According to r²SCAN+rVV10 with independent particles and HSE06's gap, Cs8Cd9Te15 (Cm) (gap: HSE06, wavelength: 589, thickness: 500) has a polarization anisotropy of the absorption onset of 1.26 eV, a linear absorption coefficient at a wavelength of 589 nm of 1.58 per μm, a photovoltaic efficiency limit for an absorber thickness of 500 nm of 21.9 % and a high-frequency dielectric constant ε_∞ in the independent-particle approximation of 5.99.
At the r²SCAN with independent particles and G0W0's gap level, monoclinic AlMoO4 (C2/m, No. 12) shows a polarization anisotropy of the absorption onset of 1.12 eV, a high-frequency dielectric constant ε_∞ in the independent-particle approximation of 5.91, a photovoltaic efficiency limit for an absorber thickness of 500 nm of 9.7 % and a linear absorption coefficient at a wavelength of 589 nm of 0.00 per μm.
According to r²SCAN with independent particles and G0W0's gap, tetragonal zinc aluminum telluride (ZnAl2Te4) (I-42m, No. 121) (gap: G0W0, wavelength: 193, thickness: 500) has a polarization anisotropy of the absorption onset of 0.17 eV, a linear absorption coefficient at a wavelength of 193 nm of 167.68 per μm, a photovoltaic efficiency limit for an absorber thickness of 500 nm of 5.5 %, a high-frequency dielectric constant ε_∞ in the independent-particle approximation of 6.74 and an Abbe value of 10.9.
According to r²SCAN+U with independent particles and r²SCAN+U's gap, orthorhombic Fe5O6 (Cmc21, No. 36) has a polarization anisotropy of the absorption onset of 0.20 eV, a high-frequency dielectric constant ε_∞ in the independent-particle approximation of 5.95, a linear absorption coefficient at a wavelength of 589 nm of 1.62 per μm and a photovoltaic efficiency limit for an absorber thickness of 30 nm of 1.8 %.
At the r²SCAN with independent particles and HSE06's gap level, SrLaZrTaO4N2 (P21) (gap: HSE06, wavelength: 775, thickness: 500) shows a polarization anisotropy of the absorption onset of 0.31 eV, a linear absorption coefficient at a wavelength of 775 nm of 0.00 per μm, a photovoltaic efficiency limit for an absorber thickness of 500 nm of 1.4 %, a high-frequency dielectric constant ε_∞ in the independent-particle approximation of 5.53 and an Abbe value of 18.2.
As measured, InGa2N3 (alloy, P63mc) has an electronic permittivity of 5.48 (film, NIR-UV spectroscopic ellipsometry). At the r²SCAN with independent particles and r²SCANh's gap level, monoclinic InGa2N3 (Cc, No. 9) (gap: own, wavelength: 1550, thickness: 500) shows a polarization anisotropy of the absorption onset of 0.04 eV, a linear absorption coefficient at a wavelength of 1550 nm of 0.00 per μm, a photovoltaic efficiency limit for an absorber thickness of 500 nm of 24.9 % and a high-frequency dielectric constant ε_∞ in the independent-particle approximation of 5.71.
According to r²SCAN+U with independent particles and r²SCAN+U's gap, Ca2CrRuO6 (P21/c) has a polarization anisotropy of the absorption onset of 0.05 eV, a high-frequency dielectric constant ε_∞ in the independent-particle approximation of 8.54, a linear absorption coefficient at a wavelength of 589 nm of 9.01 per μm and a photovoltaic efficiency limit for an absorber thickness of 30 nm of 13.3 %.
At the r²SCAN+rVV10 with independent particles and HSE06's gap level, monoclinic LiMg6Ga2AlTe9 (Cm, No. 8) (gap: HSE06, wavelength: 589, thickness: 500) shows a polarization anisotropy of the absorption onset of 1.71 eV, a linear absorption coefficient at a wavelength of 589 nm of 4.91 per μm, a photovoltaic efficiency limit for an absorber thickness of 500 nm of 23.7 % and a high-frequency dielectric constant ε_∞ in the independent-particle approximation of 6.26.
According to r²SCAN+rVV10 with independent particles and HSE06's gap, Mn2ZnAl6Sb6Te3 (R3) (gap: HSE06, wavelength: 248, thickness: 500) has a polarization anisotropy of the absorption onset of 0.12 eV, a linear absorption coefficient at a wavelength of 248 nm of 138.48 per μm, a photovoltaic efficiency limit for an absorber thickness of 500 nm of 14.5 % and a high-frequency dielectric constant ε_∞ in the independent-particle approximation of 8.86.
At the r²SCAN with independent particles and HSE06's gap level, orthorhombic CuNb2HS4 (Pmma, No. 51) shows a polarization anisotropy of the absorption onset of 0.20 eV, a high-frequency dielectric constant ε_∞ in the independent-particle approximation of 12.54, a photovoltaic efficiency limit for an absorber thickness of 30 nm of 6.5 % and a linear absorption coefficient at a wavelength of 589 nm of 6.96 per μm.
According to r²SCAN+U with independent particles and r²SCAN+U's gap, La2NiMnO6 (P21/c) (gap: own, wavelength: 413, thickness: 200) has a polarization anisotropy of the absorption onset of 0.02 eV, a linear absorption coefficient at a wavelength of 413 nm of 25.50 per μm, a photovoltaic efficiency limit for an absorber thickness of 200 nm of 10.4 % and a high-frequency dielectric constant ε_∞ in the independent-particle approximation of 6.43.
At the r²SCAN with independent particles and r²SCANh's gap level, trigonal Pb4La4Ti7O24 (P3, No. 143) (gap: own, wavelength: 775, thickness: 500) shows a polarization anisotropy of the absorption onset of 0.07 eV, a linear absorption coefficient at a wavelength of 775 nm of 0.00 per μm, a photovoltaic efficiency limit for an absorber thickness of 500 nm of 1.5 %, a high-frequency dielectric constant ε_∞ in the independent-particle approximation of 5.92 and an Abbe value of 18.0.
According to r²SCAN+U+rVV10 with independent particles and r²SCAN+U+rVV10's gap, orthorhombic TmCuO3 (Pnma, No. 62) has a polarization anisotropy of the absorption onset of 0.06 eV and a high-frequency dielectric constant ε_∞ in the independent-particle approximation of 10.67.
At the r²SCAN with independent particles and HSE06's gap level, monoclinic Ca2AuO3 (C2/m, No. 12) shows a polarization anisotropy of the absorption onset of 1.04 eV, a high-frequency dielectric constant ε_∞ in the independent-particle approximation of 6.09, a photovoltaic efficiency limit for an absorber thickness of 500 nm of 14.5 % and a linear absorption coefficient at a wavelength of 589 nm of 0.00 per μm.
According to r²SCAN with independent particles and HSE06's gap, monoclinic SiP6SeCl2 (P21/c, No. 14) (gap: HSE06, wavelength: 589, thickness: 500) has a polarization anisotropy of the absorption onset of 1.77 eV, a linear absorption coefficient at a wavelength of 589 nm of 4.35 per μm, a photovoltaic efficiency limit for an absorber thickness of 500 nm of 27.2 % and a high-frequency dielectric constant ε_∞ in the independent-particle approximation of 7.25.
At the r²SCAN+U with independent particles and r²SCAN+U's gap level, orthorhombic manganese titanate (MnTiO3) (Pnma, No. 62) shows a polarization anisotropy of the absorption onset of 0.04 eV, a high-frequency dielectric constant ε_∞ in the independent-particle approximation of 6.29, a linear absorption coefficient at a wavelength of 589 nm of 0.33 per μm and a photovoltaic efficiency limit for an absorber thickness of 50 nm of 10.8 %.